Computed values

| crystal | space group | case | measured | method | calculated VBM–CBM gap [eV] |
|---|---|---|---|---|---|
| tetragonal Au2SnTe4Zn | I-42m | - | - | hybrid DFT (HSE06) | 0.00 |
| tetragonal AsCoLa | I4_1md | cell parameters taken from LaRhAs | - | PBEsol+DMFT | 0.00 |
| trigonal Hf2Ru3Sn | P-3m1 | - | - | DFT (LDA) | 0.20 |
| trigonal CdI6Pb2 | P-31m | -2.25% biaxial (0001) strain at constant perpendicular cell length | - | GLLB-SC | 3.41 |
| rhombohedral Be3Cd2Se7Zn2 | R3m | - | - | hybrid DFT (HSE06) | 2.19 |
| monoclinic FeNi2Te4 | C2/m | +1% biaxial strain parallel to (001) | - | DFT (LDA) | 0.00 |
| trigonal Cd3MgTe4 | P3m1 | - | - | B3PW91 | 2.10 |
| monoclinic OSe3Si2 | C2 | - | - | DD-r2SCANH | 4.16 |
| tetragonal AtCaCl | P4/nmm | - | - | r2SCAN+D3(BJ) | 3.80 |
| tetragonal HNaS | I4/m | -1.2% biaxial strain parallel to (001) | - | evGW0@r2SCAN | 5.32 |
| rhombohedral Ge3N8PbSi2 | R3m | - | - | revPBE0+SOC | 3.72 |
| orthorhombic C4FeO4 | Ibam | - | - | DSH | 5.02 |
| tetragonal GeLi2MoN4 | I-4 | -1% biaxial strain parallel to (001) | - | hybrid DFT (HSE06) | 2.84 |
| trigonal GaSc3Zn2 | P-3m1 | +1.6% biaxial (0001) strain at constant perpendicular cell length | - | hybrid DFT (HSE06) | 0.00 |
| tetragonal Co2PdPt5 | I4/mmm | +2.4% axial strain in the [001] direction | - | PBEsol+DMFT | 0.00 |
| LaSe2 | Immm | - | LaSe2 (P21/c): band gap = 1.06 eV (film, optical transmission) | AM05 | 1.05 |
| γ-GaSe | R3m | - | band gap = 2.1 eV (Photoluminescence) | HSE06+D3(BJ) | 1.86 |
| tetragonal LiNSeSr2 | P4/mmm | cell parameters taken from LiSr2NTe | - | MN12-SX | 1.18 |
| antiperovskite InMn3N | Pm-3m | - | - | LDA (VWN) | 0.00 |
| tetragonal InTi3 | P4/mmm | - | - | r2SCAN+SOC | 0.00 |
| NaInSe2 | P-3m1 | -1% biaxial strain in the (0001) plane | - | HISS | 2.38 |
| orthorhombic CoSi | Immm | - | - | HISS | 0.00 |
| wolframite-type O4WZn | - | - | - | HISS | 5.34 |
| tetragonal Br5PRb2 | I4mm | - | - | hybrid DFT (HSE06) | 3.22 |
| RbMgBiBr6 | P312 | on the lattice of CsMgBiBr6 | - | r2SCAN0 | 5.28 |
| monoclinic AlCl6Lu | C2 | - | - | DFT (LDA) | 4.45 |
| Cs3AgBr4 | Pm-3m | - | - | B1WC | 2.68 |
| Ir4P4Te3S | R3 | - | - | HISS | 2.09 |
| cubic BaLa3Pd | Pm-3m | - | - | hybrid DFT (HSE06) | 0.00 |
| tetragonal Co2Ge2La | I4/mmm | - | - | hybrid DFT (HSE06) | 0.00 |
| trigonal AgF6RbTi | P312 | cell parameters taken from KAgTiF6 | - | hybrid DFT (HSE06) | 4.83 |
| trigonal MoNbS3Se | P3m1 | +1.5% axial strain in the [11-20] direction | - | HSE06+D3(BJ) | 0.00 |